First-principles data

BaAl(BO3)F2 (P63/m) was studied in DFT (r2SCAN), where its V/N equals 12.1 Å³ per atom. In experiments on it, the volume is 12.12 Å³/atom (diffraction).
Within DFT (r2SCAN), the (101) facet of copper zirconium selenide (Cu<sub>4</sub>ZrSe<sub>4</sub>) (No. 121) is found to have an ionization energy of 4.93 eV.
CuPN2 (I-42d) was studied in r2SCAN+rVV10, where its modulus of rigidity (G) equals 108 GPa and its tensile modulus equals 280 GPa.
2H-molybdenum disulphide was studied in r2SCAN+rVV10, where its crystallographic density D<sub>x</sub> equals 4.90 g/cc, its energy above the convex hull of competing phases equals -258 meV/atom and its cohesive energy (E<sub>coh</sub>) equals 5.04 eV/atom. As measured, MoS2 (P63/mmc) has a density of 5 g/cm³ (C7 type, single crystal, X-ray density) and a cohesive energy of 5.18 eV per atom.
Li4Mo3O8 (C2) was studied in PBEsol+DMFT at 600 K, paramagnetic, where its ratio of the DMFT effective mass to the band mass equals 1.55, its DMFT electronic specific heat coefficient per formula unit equals 21.3 mJ/(mol K²), its largest instantaneous local magnetic moment along one axis from DMFT equals 1.78 μB, its largest screened local moment along one axis from paramagnetic DMFT equals 0.63 μB and its DMFT band gap in the paramagnetic phase equals 0.0 eV.
The (011) facet of intermetallic Tm<sub>6</sub>Ni<sub>2</sub>Hg (No. 71) (no spin) was studied in DFT (r2SCAN), where its surface energy per unit area equals 1.29 J m-2.
The (013) facet of intermetallic MnFeGa<sub>2</sub> (No. 47) was studied in DFT (r2SCAN), where its workfunction equals 4.37 eV.
Within r2SCAN+DMFT on the frontier bands at 600 K, Cs<sub>2</sub>VP<sub>4</sub>O<sub>13</sub> (No. 107) is found to have a z component of the instantaneous local moment in frontier-band DMFT of 1 μB.
Within hybrid DFT (HSE06), KCu2NbS4 (Ama2) (carriers: both) is found to have a minimum vertical separation between the two highest valence bands near the VBM (HSE06) of 0.10 eV.
Within DFT (r2SCAN), lutetium manganese germanide (LuMn<sub>2</sub>Ge<sub>2</sub>) (No. 139) is found to have a crystallographic density D<sub>x</sub> of 8.28 g/cc, an energy above the convex hull of competing phases of -18 meV/atom, a cohesive energy (E<sub>coh</sub>) of 4.21 eV/atom and a DOS at E<sub>F</sub> of 0.62 per eV per atom.
Within DFT (r2SCAN), Ba<sub>3</sub>NiRuOsO<sub>9</sub> (No. 164) is found to have a heat of formation of -2.08 eV/atom.
calcium pyrotantalate (Ca<sub>2</sub>Ta<sub>2</sub>O<sub>7</sub>) (No. 63) was studied in derived from G0W0 from HSE06, where its G₀W₀ quasiparticle gap opening relative to HSE06 equals 0.93 eV.
iron aluminum silicide (Fe<sub>4</sub>Al<sub>3</sub>Si) (No. 123) was studied in DFT (r2SCAN), where its bulk modulus equals 166 GPa.
The (170) facet of intermetallic NdRhIn<sub>2</sub> (No. 63) was studied in DFT (PBEsol), where its workfunction equals 3.57 eV.
Within DFT (r2SCAN), NaPF6 (Fm-3m) is found to have a magnetic moment of 0.00 Bohr magnetons per atom.
V<sub>3</sub>O<sub>6</sub>(AsO<sub>4</sub>) (No. 81) was studied in r2SCAN+U, where its bulk modulus equals 37 GPa.